Computed values

We ran LDA on trigonal Ga4N3As in P3m1 (+3% uniaxial strain along [1-100]) and found that its unit cell dimension a is 3.376 Å, its length of lattice vector c is 11.19 Å, its volumetric mass density is 6.059 g cm⁻³, its avg. NN distance r_NN is 1.992 Å, its d_min(As–first shell) is 2.290 Å and its maximum first-shell bond length around arsenic is 2.455 Å.
When monoclinic Nb2TiVSe8 in C2/m (+1.5% biaxial strain in the (001) plane, other dimensions held) is calculated with r2SCAN, the N(E) within ~0.4 eV of E_F is 0.444 states/eV per atom, the spin polarisation near the Fermi level is 56.23 % and the largest local spin magnetic moment μ_spin is 1.872 Bohr magnetons.
When CuPt-ordered GaP0.5As0.5 in R3m is calculated with GW (G0W0 from PBE), the calculated energy band gap is 1.84 eV. Measurements on GaP0.5As0.5 (alloy, F-43m) find a band gap of 2.0 eV (300 K).
We ran vdW-DF-cx on trigonal LaYO3 in P3m1 (+3% biaxial strain in the (0001) plane) and found that its calculated smallest direct gap is 4.119 eV.
We ran r2SCAN+rVV10 on WTiS3Te in P3m1 and found that its N(E) within ~0.2 eV of E_F is 0.421 states/eV per atom and its largest local spin magnetic moment μ_spin is 0.557 Bohr magnetons.
We ran PBEsol on delta′-NbN and found that its N(E) within ~0.2 eV of E_F is 0.202 states/eV per atom and its average band velocity magnitude at E_F is 4.499 10⁵ m/s.
We ran PBEsol on orthorhombic La3NbO7 in Cmcm (-1.2% biaxial strain in the (001) plane) and found that its energy relative to the unstrained structure is 3.516 meV per atom and its avg. in-plane stress (+ = tension) is -3.176 GPa.
We ran PBE+U on monoclinic GdBi3Fe4O12 in Pm and found that its mean atomic volume is 12.2 Å³ per atom.
We ran MACE-MPA-0 (machine-learned potential) on rhombohedral Mg6CuO7 in R-3m and found that its formation energy from the elements is -2.50 eV atom⁻¹.
We ran PBEsol on orthorhombic AuGaGeTe4 in Ama2 and found that its N(E) within ~0.4 eV of E_F is 0.498 states/eV per atom.
We ran PBEsol on Pb2SbVO6 in Pmm2 (-0.5% uniaxial strain along [010]) and found that its mean atomic volume is 13.2 Å³ per atom.
When 2H-SnS2 in P-3m1 (-1% uniaxial strain along [11-20]) is calculated with PBE+D3(BJ), the unit cell dimension a is 3.668 Å, the length of lattice vector c is 5.818 Å, the volumetric mass density is 4.505 g cm⁻³, the avg. NN distance r_NN is 2.577 Å, the d_min(Sn–first shell) is 2.577 Å and the maximum first-shell bond length around tin is 2.590 Å. In the lab, unstrained SnS2 (2H, P-3m1) shows a = 3.638 Å. In the lab, unstrained SnS2 (berndtite, P-3m1) shows a density of 4.5 g/cm³ (synthetic).
We ran PBE+U on orthorhombic La3NiO6 in Cmc21 and found that its unit cell dimension a is 9.434 Å, its b-axis lattice constant is 11.86 Å and its length of lattice vector c is 5.688 Å.
We ran PBEsol on tetragonal AlVO4 in P-421m and found that its unit cell dimension a is 4.526 Å, its length of lattice vector c is 5.611 Å, its volumetric mass density is 4.100 g cm⁻³, its avg. NN distance r_NN is 1.804 Å, its d_min(Al–first shell) is 1.806 Å and its maximum first-shell bond length around aluminum is 1.806 Å.
We ran PBE0 on HfZrTi2O8 in I-4 and found that its calculated energy band gap is 5.51 eV.
We ran PET-OMAD-S (machine-learned potential) on NbP in Fm-3m and found that its bulk modulus is 179 GPa. When NbP (I41md) is measured, the bulk modulus is 207 GPa (synchrotron XRD in a diamond anvil cell).
When tetragonal VCoNiSi6 in I4mm is calculated with PBE, the volumetric mass density is 4.526 g cm⁻³, the avg. NN distance r_NN is 2.342 Å, the unit cell dimension a is 3.623 Å, the length of lattice vector c is 18.84 Å and the average nearest-neighbor distance at the 8-coordinate V site is 2.553 Å.
We ran LDA on MnFe2CoGe2 in P3m1 and found that its N(E) within ~0.2 eV of E_F is 0.651 states/eV per atom, its spin polarisation near the Fermi level is 69.37 % and its largest local spin magnetic moment μ_spin is 2.621 Bohr magnetons.
We ran PBE+U on Ni3SnO6 in R3 and found that its largest local spin magnetic moment μ_spin is 1.710 Bohr magnetons.
When monoclinic PtPd5Ge2Si in Pm (+2% uniaxial strain along [100], other dimensions held) is calculated with PET-OMat-S (machine-learned potential), the energy relative to the unstrained structure is 3.312 meV per atom and the σ_uniaxial (tensile > 0) is 3.307 GPa.
We ran LDA+SOC on rock salt TiN and found that its calculated energy band gap is 0.00 eV. Experiment gives it a band gap of 0 eV (rock-salt (B1), a metal, no gap).
When Ba3In2O6 in I4/mmm (-2.4% uniaxial strain along [001]) is calculated with PBEsol, the mean atomic volume is 16.9 Å³ per atom. Measurements on unstrained Ba3In2O6 (I4/mmm) find a volume of 17.29 Å³/atom (diffraction).
We ran r2SCANh on tetragonal MgMnSe2 in P-4m2 (at 1.5 GPa) and found that its calculated energy band gap is 3.65 eV.
We ran SevenNet-l3i5 (machine-learned potential) on Ta2NbN3 in R32 and found that its lowest zone-center optical phonon frequency (negative if imaginary) is 152.4 cm-1.
We ran SevenNet-l3i5 (machine-learned potential) on tetragonal Sr2TiNbO6 in P4/mmm and found that its mean atomic volume is 13.0 Å³ per atom.
When WMoTe4 in P21/m (+1.6% biaxial strain in the (001) plane) is calculated with PBE+D3(BJ), the N(E) within ~0.4 eV of E_F is 0.344 states/eV per atom, the energy relative to the unstrained structure is 5.900 meV per atom and the avg. in-plane stress (+ = tension) is 2.472 GPa.
We ran RPBE on HfZrO4 in P4/nbm and found that its calculated smallest direct gap is 3.863 eV.
When monoclinic ordered Ga1.5Al0.5NP in Cm (-0.8% uniaxial strain along [010]) is calculated with r2SCAN, the maximum first-shell bond length around phosphorus is 2.345 Å and the average transverse strain is 0.192 %.
When rhombohedral LaYAl2O6 in R32 (-3% uniaxial strain along [0001], other dimensions held) is calculated with HSE06@PBE, the calculated energy band gap is 6.63 eV.
When wurtzite Si0.5Ge0.5 (-1.5% uniaxial strain along [1-100]) is calculated with PBEsol, the average transverse strain is 0.283 %.
When orthorhombic ordered Ge0.5Si2Sn0.5C2 in Imm2 (+3% biaxial strain in the (001) plane, other dimensions held) is calculated with PBEsol, the avg. in-plane stress (+ = tension) is 9.294 GPa.
We ran PET-OMat-S (machine-learned potential) on cubic perovskite CsCdF3 in Pm-3m (+2% biaxial strain in the (001) plane) and found that its mean atomic volume is 19.5 Å³ per atom.